Calculated properties

Calculations on antiperovskite AuK3O with r²SCAN yield a cell volume per atom of 28.6 A^3/atom. As measured, AuK3O (Pm-3m) has a volume of 28.78 Å³/atom (diffraction).
Calculations on AgAlSe2 (space group P3m1) with HSE yield a calculated bandgap energy of 1.85 eV. In experiments on AgAlSe2 (I-42d), the band gap is 2.55 eV.
Calculations on Al6AsP2Sb3 (space group P3m1) with PET-OMAD-S (machine-learned potential) yield a cell volume per atom of 24.9 A^3/atom.
Calculations on Al4BSb5 (space group R3m) with PET-MAD-S 1.6 (machine-learned potential) yield a lowest optical phonon frequency at Γ (imaginary shown as negative) of 38.96 cm-1.
Calculations on intermetallic TaAgInSn (space group Pmmm) with vdW-DF-cx yield a density of states within about 0.2 eV of the Fermi energy of 0.635 states/eV per atom and a mean carrier speed at the Fermi energy of 4.417 10⁵ m/s.
With HSE, we obtain for MgPt4AgSb (space group P4/mmm) an elastic modulus C33 of 215.6 GPa, an elastic modulus C44 of 62.23 GPa, a ν (Hill average) of 0.343, a speed of sound (longitudinal, polycrystalline) of 4.116 km/s, a vt (polycrystal) of 2.011 km/s and a Debye temperature ΘD from the average sound velocity of 260.8 K.
With GGA-PBEsol, we obtain for Li6SbAs (space group P4/nmm) (2 + 2 superlattice) a ΔEf of -0.67 eV per atom.
With GGA-PBEsol, we obtain for B2CTa6Zr3 (space group C2/m) a density of states within about 0.4 eV of the Fermi energy of 0.655 states/eV per atom, a highest phonon frequency at q = 0 for the cell used in the calculation of 729.9 cm-1 and an enthalpy of mixing ΔH_mix from the Cmmm end members ZrTa2C and ZrTa2B of -5.042 meV atom⁻¹.
Calculations on the scandium indium yttrium nitride ScInY2N4 (space group C2/m) with GGA-PBEsol yield a lowest optical phonon frequency at Γ (imaginary shown as negative) of 109.6 cm-1, a mean electronic dielectric constant ε∞ of 9.480 and an orientationally averaged refractive index in the long-wavelength limit of 3.079.
Calculations on C5Si4Ti (space group P3m1) with r²SCAN yield a cell volume per atom of 10.9 A^3/atom.
Calculations on intermetallic TaAgZn2 (space group P4mm) with r²SCAN yield an ab-plane ρ × λ of 11.35 10⁻¹⁶ Ω m² and a product of resistivity and electron mean free path along the c direction of 21.12 10⁻¹⁶ Ω m².
With PET-OMat-S (machine-learned potential), we obtain for the calcium tin telluride CaSn5Te6 (space group C2/m) (remark: without LO-TO splitting) a highest Γ-point phonon frequency of 154 cm-1.
Calculations on the tantalum niobium nitride Ta5NbN6 (space group P-6) with GGA-PBEsol yield a lowest optical phonon frequency at Γ (imaginary shown as negative) of 149.7 cm-1, a 300 K lattice-scattering resistivity in the basal plane of 13.65 μΩ·cm, a c-axis ρe-ph at room temperature of 11.83 μΩ·cm, a λep of 0.115 and an electron mean free path (EMFP) at room temperature of 31.08 nm.
Calculations on intermetallic Zr5Li (space group P4/mmm) with MACE-MPA-0 (machine-learned potential) yield a ΔEf of 0.08 eV per atom.
Calculations on Cl3Mg3P (space group Pm) with r²SCAN yield a cell volume per atom of 27.3 A^3/atom.
Calculations on Pt2S3Se3Zr (space group P3m1) with r²SCAN+D3(BJ) (remark: without LO-TO splitting) yield a highest Γ-point phonon frequency of 330 cm-1.
Calculations on the rubidium scandium oxide RbScO2 (space group P63/mmc) (external pressure of 4.5 GPa) with BEEF-vdW yield a lowest optical phonon frequency at Γ (imaginary shown as negative) of 72.25 cm-1.
Calculations on K3SbTe4 (space group I-43m) with DFT-LDA yield a cell volume per atom of 34.2 A^3/atom.
Calculations on GeO6Sc2Zn (space group R3) with r²SCAN+D3(BJ)-ATM yield a cell volume per atom of 10.7 A^3/atom.
Calculations on Y4CNO2 (space group I4/mmm) with OFR2 (remark: doubtful: it includes the strain energy of another functional's geometry) yield a ΔEf of -2.25 eV per atom.
Calculations on Y2CSe (space group P63/mmc) with PET-OMAD-S (machine-learned potential) (remark: without LO-TO splitting) yield a highest Γ-point phonon frequency of 498 cm-1.
With HSE, we obtain for H4Lu2S2Sr (space group I4/mmm) a cell volume per atom of 14.6 A^3/atom.
With optB88-vdW, we obtain for BGaInP3 (space group Imm2) a calculated direct band gap of 0.551 eV.
With rev-vdW-DF2, we obtain for β-AlLi (+2.25% isotropic strain within the (110) plane) a cell volume per atom of 16.7 A^3/atom.